Computed values

PbP₂O₆ [P2₁/c, No. 14], neutral Hᵢ center, 72-atom supercell | DD-r2SCANH | calculated maximum gap around the Fermi energy: 4.889 eV | calculated energy gap between occupied and unoccupied states: 2.401 eV | total spin magnetic moment of the cell: 1 μ_B | highest spin magnetic moment among all atomic sites: 0.252 μ_B
As₂O₃, neutral V_O center (site 1 of 3) in a sheet, 20-atom supercell | HSE06 hybrid DFT | calculated maximum gap around the Fermi energy: 3.861 eV | calculated energy gap between occupied and unoccupied states: 3.861 eV
PtBr₂I₂ [P-1, No. 2] | DFT-LDA | calculated maximum gap around the Fermi energy: 0.766 eV | calculated energy gap between occupied and unoccupied states: 0.766 eV
AlCd₂LiSe₄ [I-4, No. 82], Ga_Al center, substituted fraction x = 1/5 | HSE06 hybrid DFT | calculated maximum gap around the Fermi energy: 2.598 eV | calculated energy gap between occupied and unoccupied states: 2.598 eV
stannite ZnCu₂GeSe₄ [I-42m, No. 121] | HSEsol (remark: doubtful) | calculated maximum gap around the Fermi energy: 0.909 eV [expt.: ZnCu2GeSe4 (phase not stated): band gap 1.63 eV (direct)]
Mo4S3Se2Te3 [Pm], Br substituting for Se (site 2 of 2), 1 in 4 | HSE06 hybrid DFT | calculated maximum gap around the Fermi energy: 0.750 eV | calculated energy gap between occupied and unoccupied states: 0.000 eV
TlRuF₆ [R-3, No. 148] | HSE06 hybrid DFT | calculated maximum gap around the Fermi energy: 2.687 eV | calculated energy gap between occupied and unoccupied states: 2.687 eV | highest spin magnetic moment among all atomic sites: 1.903 μ_B
rock-salt MgSe [Fm-3m] | DFT-LDA | calculated maximum gap around the Fermi energy: 1.639 eV | calculated energy gap between occupied and unoccupied states: 1.639 eV [expt.: MgSe (zinc blende, F-43m): band gap 4.05 eV (300 K)]
Ga3AlSe4 [P3m1] | HSE06+D3(BJ) | calculated maximum gap around the Fermi energy: 1.689 eV | calculated energy gap between occupied and unoccupied states: 1.689 eV
RuC₄O₄ [Ibam, No. 72] | HSE06 hybrid DFT | calculated maximum gap around the Fermi energy: 3.109 eV | calculated energy gap between occupied and unoccupied states: 3.109 eV
vysotskite (PdS) [P4₂/m, No. 84], Zn_Pd center (site 3 of 3), substituted fraction x = 1/16 | HSE06 hybrid DFT | calculated maximum gap around the Fermi energy: 0.987 eV | calculated energy gap between occupied and unoccupied states: 0.987 eV [expt.: undoped PdS (P42/m): band gap 1.6 eV]
1T-TiS₂, Cd_Ti center, substituted fraction x = 1/9 | r2SCAN+D3(BJ) | calculated maximum gap around the Fermi energy: 0.275 eV | calculated energy gap between occupied and unoccupied states: 0.000 eV [expt.: undoped TiS2 (P-3m1): band gap 0.2 eV (approximate, degenerate semiconductor)]
ZrGeO₄ [I4₁/a, No. 88] | HSE06 hybrid DFT | calculated maximum gap around the Fermi energy: 5.793 eV | calculated energy gap between occupied and unoccupied states: 5.793 eV
BaSrAg2Te2F2 [P4mm] | N12 | calculated maximum gap around the Fermi energy: 1.366 eV | calculated energy gap between occupied and unoccupied states: 1.366 eV
rocksaline MoMgN₂, Zn_Mo center, substituted fraction x = 1/8 | M06-HF (remark: doubtful: the moment doesn't fit the electron count, so bands are partly filled on this k-mesh) | calculated maximum gap around the Fermi energy: 0.422 eV | calculated energy gap between occupied and unoccupied states: 0.000 eV | total spin magnetic moment of the cell: 1.5 μ_B | highest spin magnetic moment among all atomic sites: 0.547 μ_B
Ba4Ta2O9 [P63/m], Si substituting for O (5-fold site), 1 in 18 | HISS+SOC | calculated maximum gap around the Fermi energy: 2.695 eV | calculated energy gap between occupied and unoccupied states: 1.777 eV
Ga₃BP₄ [Amm2, No. 38], Ge_B center, substituted fraction x = 1/4 | r2SCAN+rVV10 | calculated maximum gap around the Fermi energy: 0.604 eV | calculated energy gap between occupied and unoccupied states: 0.000 eV
RhGaSe3, Zn substituting for Ga in a sheet, 1 in 4 | HSE06 hybrid DFT | calculated maximum gap around the Fermi energy: 1.395 eV | calculated energy gap between occupied and unoccupied states: 0.000 eV
ZrBaO₃ [I4/mcm, No. 140], Ir_Zr center, substituted fraction x = 1/6 | r2SCAN meta-GGA | calculated maximum gap around the Fermi energy: 1.708 eV | calculated energy gap between occupied and unoccupied states: 0.000 eV [expt.: undoped ZrBaO3 (cubic perovskite, Pm-3m): band gap 5.3 eV]
SnMgAt₄, neutral V_At center (next to 1 Mg and 2 Sn) in a sheet, 36-atom supercell | HISS (remark: doubtful) | calculated maximum gap around the Fermi energy: 1.054 eV
MgHOF [Pnma], N substituting for O, 1 in 8 | LAK (remark: doubtful) | calculated maximum gap around the Fermi energy: 2.152 eV
V₂Sr₃O₈ [R-3m, No. 166], Te_V center, substituted fraction x = 1/4 | r2SCAN meta-GGA | calculated maximum gap around the Fermi energy: 2.224 eV | calculated energy gap between occupied and unoccupied states: 0.000 eV [expt.: undoped V2Sr3O8 (R-3m): band gap 3.75 eV (powder, UV-vis diffuse reflectance)]
Tl₂ScLiF₆ [Fm-3m, No. 225], Cl_F center, substituted fraction x = 1/18 | HSE06 hybrid DFT | calculated maximum gap around the Fermi energy: 5.038 eV | calculated energy gap between occupied and unoccupied states: 5.038 eV
GaB₂NAs₂ [P3m1, No. 156] | HSE12s | calculated maximum gap around the Fermi energy: 0.896 eV | calculated energy gap between occupied and unoccupied states: 0.896 eV